Task: estimate the LDA result for SrSi2-type BaSi₂ (+2% (111) biaxial strain, out-of-plane dimension fixed).
Answer: E(ε) − E(0) 8.845 meV/atom and average in-plane stress (tensile positive) 2.800 GPa

Q: What does HSE06 give for ZnMgSeTe (No. 9) (remark: doubtful: it includes the strain energy of another functional's geometry)?
A: The enthalpy of mixing ΔH_mix from the I-42d end members Zn₂SeTe and Mg₂SeTe is 8.074 meV/atom.

Q: What does r2SCAN give for Li3VSe2Te2 (Cmm2)?
A: The wavenumber of the lowest-lying optical phonon at the Brillouin zone centre (negative if imaginary) is 34.38 cm^-1.

Q: What does SevenNet-0 (machine-learned potential) give for NiLuAs (No. 194)?
A: The elastic modulus C44 is 28.83 GPa, the Poisson's ratio from the Hill-averaged bulk and shear moduli is 0.391, the speed of sound (longitudinal, polycrystalline) is 4.028 km/s, the v_t (polycrystal) is 1.701 km/s and the elastic Debye temperature θ_D is 220.4 K.

Task: estimate the PBEsol result for Zr2MnCo6Sn3 (Immm).
Answer: DOS near E_F (about ±0.4 eV) 0.553 states/eV per atom, spin polarization near the Fermi level 3.34 %, arithmetic mean of the Voigt and Reuss shear moduli 82.51 GPa, VRH Young's modulus 214.1 GPa, largest local magnetic moment (spin contribution) 3.319 μB and Poisson's ratio from the Hill-averaged bulk and shear moduli 0.297

Q: What does PBEsol give for Rb₄OBrI (No. 107)?
A: The incompressibility is 13 GPa.

In experiments on Sb2O5 (C2/c), the volume is 11.37 Å³/atom (diffraction).
Q: What does r2SCAN give for Sb₂O₅ (No. 43)?
A: The volume is 14.4 Å³ per atom.

Q: What does r2SCAN give for ZnAg₂SiSe₃S (No. 31)?
A: The static ε_r is 9.3.

Task: estimate the HISS result for Al₃RuTa₂ (No. 166) (in the unit cell of Hf₂RuAl₃).
Answer: DOS near E_F (about ±0.2 eV) 0.518 states/eV per atom

Task: estimate the PET-OMAD-S (machine-learned potential) result for GaAl₂Cu₃S₆ (No. 12).
Answer: enthalpy of formation -0.61 eV atom⁻¹

Q: What does BLYP give for ZnScAsO (No. 166)?
A: The enthalpy of formation is -1.80 eV atom⁻¹.

Task: estimate the PBEsol result for LuBS₃ (No. 12).
Answer: computed minimum direct band gap 1.500 eV

Task: estimate the SevenNet-l3i5 (machine-learned potential) result for VFe4AlSi2 (R-3m) (-2.25% biaxial strain in the (10-10) plane, other dimensions held) (remark: without LO-TO splitting).
Answer: highest-frequency Γ mode without LO–TO splitting 386 cm^-1

Q: What does HSE06+D3(BJ) give for La2TeSeCl2 (Pmm2) (remark: doubtful: the cell and its end members may not have kept one structure)?
A: The enthalpy of mixing ΔH_mix from the Pmmn end members LaSeCl and LaTeCl is 42.84 meV/atom.

Q: What does PET-OMat-S (machine-learned potential) give for WV (Pm-3m) (remark: without LO-TO splitting)?
A: The highest-frequency Γ mode without LO–TO splitting is 280 cm^-1.

Task: estimate the PET-MAD-S 1.6 (machine-learned potential) result for ordered Sc₂In₀.₅Al₀.₅ (No. 187) (sheared by +3% between the [0001] and [1-100] axes).
Answer: wavenumber of the lowest-lying optical phonon at the Brillouin zone centre (negative if imaginary) 77.02 cm^-1

Task: estimate the PBEsol result for Zn₃CdSe₃Te (No. 156).
Answer: volume 25.1 Å³ per atom

Task: estimate the r2SCAN+SOC result for Ga₂Pt₄Ca₃Sr (No. 5).
Answer: enthalpy of formation -0.96 eV atom⁻¹

Task: estimate the HSE06 result for MoV₂O₈ (No. 35) (under uniaxial strain of -2% in the [001] direction) (remark: doubtful: it relaxed to a cell whose proportions differ from the given one's by over 8%).
Answer: computed minimum direct band gap 3.054 eV, E(ε) − E(0) 0.138 meV/atom and stress along the uniaxial loading direction (positive for tension) -0.201 GPa

Q: What does PBEsol give for Co₄Ge (No. 87)?
A: The net spin moment is 0.91 Bohr magnetons per atom.

Task: estimate the PBEsol result for ZnZr₅ (No. 189).
Answer: elastic modulus C33 171.2 GPa, elastic modulus C44 38.32 GPa, directionally averaged bare plasma frequency 1.566 eV, Drude ħω_p (ab-plane component) 1.517 eV, Drude ħω_p (c-axis component) 1.660 eV and bulk resistivity × MFP, directional mean 40.17 10⁻¹⁶ Ω m²

Task: estimate the r2SCAN+D3(BJ)-ATM result for BeMg₂S₃ (No. 9).
Answer: volume 19.4 Å³ per atom

Q: What does EAM (force field) give for Co₃Ni (No. 221)?
A: The volume is 11.1 Å³ per atom.

Task: estimate the DD-RSH-CAM result for TiPtSi (F-43m) (+1% biaxial strain in the (001) plane).
Answer: computed electronic band gap 1.41 eV